| compound | symmetry | case | method | remark | atomic volume [Å^3/atom] | measured |
|---|---|---|---|---|---|---|
| tetragonal Li1 Na1 O4 Si1 Sr1 | I-4 | (001) plane strained biaxially by -1% | r2SCAN+D4 | - | 11.7 | - |
| hexagonal B1 C1 Na1 | P6<sub>3</sub>/mmc | - | DFT (LDA) | - | 9.1 | - |
| CdZnS2 | P3m1 | +1% biaxial strain in the (0001) plane | DFT-PBEsol | - | 22.2 | - |
| orthorhombic Mo1 N1 V1 | Imma | - | SevenNet-l3i5 (machine-learned potential) | doubtful: it relaxed to a cell whose proportions differ from the given one's by over 8% | 11.6 | - |
| tetragonal Ag4 Rh1 | I4/m | - | HISS | - | 16.7 | - |
| C15 Laves phase TaV<sub>2</sub> | - | - | hybrid DFT (HSE06) | - | 14.8 | volume = 15.29 Å³/atom (diffraction) |
| monoclinic Bi2 Ni1 | C2/m | - | HISS | - | 23.3 | - |
| tetragonal Be1 Se2 Zn1 | P-4m2 | [001] axis strained uniaxially by +2% | CHGNet 0.3.0 (machine-learned potential) | - | 20.1 | - |
| rhombohedral Nb3 Se8 Ta1 | R3m | - | r2SCAN+D3(BJ) | - | 22.1 | - |
| cubic Al1 Te1 | Fm-3m | - | HISS | - | 24.4 | - |
| monoclinic K1 Na1 Sc1 Te4 Y1 | P2/m | - | DFT (r2SCAN) | - | 32.7 | - |
| monoclinic Au2 In2 S1 Se3 | Pm | - | PBEsol+D3(BJ) | doubtful: it relaxed to a cell whose proportions differ from the given one's by over 8% | 23.6 | - |